DFT results

formula, space group, case, theory, remark, result, measured
BaBi2O4 (barium bismuth oxide), -, two-dimensional structure, HSEsol, -, electron affinity 1.72 eV, -
Hg2SiO4, "Fddd, no. 70", -, MACE-MPA-0+D3(BJ) (machine-learned potential), -, formation energy -1.54 eV per atom, -
NaCrF4 (sodium chromium fluoride), "P2/m, no. 10", -, PBEsol, -, net magnetic moment 0.50 μB per atom, -
AlInPAs, "R3m, no. 160", "(11-20) face, film 4.1 angstroms in thickness", HSE06@PBE, -, ionization potential 5.99 eV, -
Tl4Se3S, Fmm2, -, r²SCAN, -, volume 28.8 Å³ per atom, -
Pt3Li3ZnGe (platinum lithium zinc germanide), "Pmm2, no. 25", -, LDA, -, density of states within about 0.4 eV of the Fermi level 0.384 states/eV per atom, -
Zr3C2N, "P-31m, no. 162", "(10-10) face, film 14.6 angstroms in thickness", PBEsol, -, work function 3.31 eV, -
Ru4GeP, "P4mm, no. 99", -, r²SCAN, -, volume 14.1 Å³ per atom, -
Mo, -, "(111)-cut slab, ~13 Å thick, outermost Mo replaced by In", PBE, -, density of states within about 0.2 eV of the Fermi level 0.914 states/eV per atom, -
ordered Rb0.5K0.5Ba3, "P-6m2, no. 187", -, r²SCAN, -, lattice constant a 9.246 Å; lattice constant c 7.662 Å; density 2.776 g/cm³; mean distance to the nearest neighbour 4.530 Å; mean distance from Ba to its 12 nearest neighbours 4.640 Å, -
NiFe, -, "(110) film, about 9 Å thick ({100} on the underlying cubic axes)", PBE, -, work function 4.59 eV, -
AlGa5SiAs5, "R3, no. 146", pair in the middle configuration, PBE+D3(BJ), doubtful: it includes the strain energy of another functional's geometry, interaction energy of the pair (negative for attraction) -0.063 eV, -
Pt-Cu compound PtCu6, "C2/m, no. 12", "(100) face, film 4.3 angstroms in thickness", r²SCAN, -, density of states within about 0.2 eV of the Fermi level 0.358 states/eV per atom, -
ordered Al0.5Ga0.5N, "Pca21, no. 29", "(100) face, film 8.2 angstroms in thickness", PBEsol, -, ionization potential 5.76 eV, -
2H-WS2, "P63/mmc, no. 194", "two-dimensional structure, 3L", HSE06@PBE, -, ionization potential 5.42 eV, "WS2 (R3m): ionisation energy 5.74 eV (film, 1 layer)"
Si2CGe, "P3m1, no. 156", "(11-20) face, film 5.2 angstroms in thickness", optB88-vdW, doubtful: it includes the strain energy of another functional's geometry, surface energy 1.20 J/m², -